First-principles data

With r2SCAN, against HSE06's band edges, we obtain for Pd on Al's site in GaAlAsP [R3m] a defect's donor level, below the conduction-band bottom of 1.81 eV, a defect's acceptor level, above the valence-band top of 0.95 eV and a defect's deepest level, from the nearer band edge of 0.95 eV.
With HSEsol, we obtain for orthorhombic perovskite lanthanum gallate a calculated least direct gap of 5.75 eV, a density of 7.42 g/cm³ and an energy above competing phases of -21 meV/atom. In the lab, it shows a band gap of 4.4 eV and a density of 7.208 g/cm³ (perovskite, from unit-cell volume).
Calculations on antiperovskite Sr$_3$SnO(110) surface with r2SCAN+rVV10 yield a surface energy of 0.8 J/m².
Calculations on melilite-type strontium magnesium disilicate(102) surface with DFT (r2SCAN) (remark: perhaps lowered by a distortion) yield a surface energy of 1.1 J/m².
Calculations on rock-salt magnesium oxide with DFT (r2SCAN) (remark: no self-trapped carrier was found) yield an electron self-trapping energy of 0.00 eV.
With a search for surface states (r2SCAN+rVV10), we obtain for CuIn$_3$P$_2$Te$_2$ [P$\bar{4}$m2] (remark: a narrow gap among heavy atoms, without spin-orbit coupling) a calculated semilocal surface band gap of 0.30 eV.
With hybrid DFT (HSE06), we obtain for ZnSnAsP [Cc] a calculated band gap of 1.2 eV.
With r2SCAN+rVV10, we obtain for lanthanum hafnate pyrochlore(331) surface a surface energy of 1.5 J/m².
Calculations on the (001) surface of ScHf$_3$Si$_4$ (scandium hafnium silicide) [Pmm2] with DFT (r2SCAN) yield a surface energy of 1.8 J/m².
Calculations on Cu$_2$GaGePS$_3$ [Cm] with DFT (r2SCAN) yield an electronic permittivity by r2SCAN of 9.54.
With DFT (r2SCAN), we obtain for the (001) surface of Ti$_2$Ge (titanium germanide) [I4/mcm] a work function of 4.4 eV.
Calculations on NiAs-type MnSb [P63/mmc] with DFT (r2SCAN) yield an energy of formation of -0.2 eV per atom. As measured, MnSb (P63/mmc) has a formation enthalpy of -27.2 kJ/mol (hexagonal, 298 K).
With DFT (r2SCAN), we obtain for Ag8Cu8Hg8MnGe7S32 [I-4] an energy of formation of -0.3 eV per atom.
Calculations on Mg$_3$Si$_2$O$_5$(OH)$_4$ [P31m] with the RPA on parting layers (on PBEsol's orbitals, with r2SCAN+rVV10's spacing and relaxation) yield an exfoliation energy by the RPA of 27.1 meV/Å².
With DFT (r2SCAN), we obtain for HfPt4 [I4/m] a net moment of 0.0 μB per atom.
Calculations on Zn$_2$GeSiN$_4$ [P2$_1$] with a search for surface states (r2SCAN) yield a calculated reach of empty surface states into the gap of 0.37 eV, a calculated reach of filled surface states into the gap of 0.22 eV and a calculated part of the gap that surface states fill of 0.59 eV.
With DFT (r2SCAN), we obtain for Sc$_5$AsTe$_5$ [C2/m] a bulk modulus of 59 GPa.
Calculations on LiBiSiO4 [Pna21] with DD-r2SCANH with spin-orbit coupling yield a calculated band gap of 5.1 eV.
Calculations on GdRhTe (gadolinium rhodium telluride) [Pnma] with r2SCAN+rVV10 (remark: the magnetic order is undecided) yield a largest atomic moment of 7.05 μB, a magnetisation of 1.27 T, a size of the spin polarisation at Fermi level of 69 % and a lead of parallel spins over the best other order of 2 meV per magnetic atom.
Calculations on the (011) surface of ScWB$_4$ (scandium tungsten boride) [Immm] with DFT (r2SCAN) yield a surface energy of 2.4 J/m².
With G0W0 from r2SCAN, we obtain for silicon disulfide (SiS$_2$) [P6$_3$mc] a calculated band gap by G0W0 of 2.52 eV.
Calculations on Ga$_7$AlSe$_{20}$ (gallium aluminum selenide) [Cm] with G0W0 with spin-orbit coupling yield a calculated band gap of 1.9 eV.
Calculations on 3C-SiC [F-43m] with HSE06 with spin-orbit coupling where it matters, at 300 K yield a density-of-states mass of the holes in HSE06 of 2.83 mₑ.
With r2SCAN+rVV10, we obtain for Ag$_8$Cd$_3$Ge$_4$TaTe$_{12}$Se$_4$ [Cm] a density of 6.01 g/cm³, an energy above competing phases of 102 meV/atom, a cohesive energy of 3.10 eV/atom and a states at Fermi level of 0.10 per eV per atom.
Calculations on TiCrAs$_2$ (titanium chromium arsenide) [P$\bar{3}$m1] with DFT (r2SCAN) yield an energy of formation of -0.7 eV per atom.
With DFT (r2SCAN), we obtain for Y$_3$Co$_3$Si$_7$ (yttrium cobalt silicide) [Amm2] an energy of formation of -0.7 eV per atom.
Calculations on Zr63Ga [Im-3m] (no spin) with DFT (r2SCAN) yield a density of 6.55 g/cm³, a cohesive energy of 5.55 eV/atom and a states at Fermi level of 1.483 per eV per atom.
Calculations on P4S5 [P21/m] with r2SCAN+rVV10 yield a shear modulus of 9 GPa and a Young's modulus of 22 GPa.
With DFT (r2SCAN), we obtain for Cu3VTeS3 [R3m] a net moment of 0.0 μB per atom.
Calculations on the (011) surface of copper(II) chromate (CuCrO$_4$) [Cmcm] with r2SCAN+U+rVV10 yield a surface energy of 0.6 J/m².
Calculations on the (10$\bar{1}$0) surface of Hf$_3$TaAl$_2$C$_2$ (hafnium tantalum aluminum carbide) [P3m1] with r2SCAN+rVV10 yield a surface energy of 2.3 J/m².
With r2SCAN+rVV10, we obtain for YIrGe (yttrium iridium germanide) [Pnma] a density of 10.59 g/cm³, an energy above competing phases of -35 meV/atom, a cohesive energy of 6.35 eV/atom and a states at Fermi level of 0.32 per eV per atom.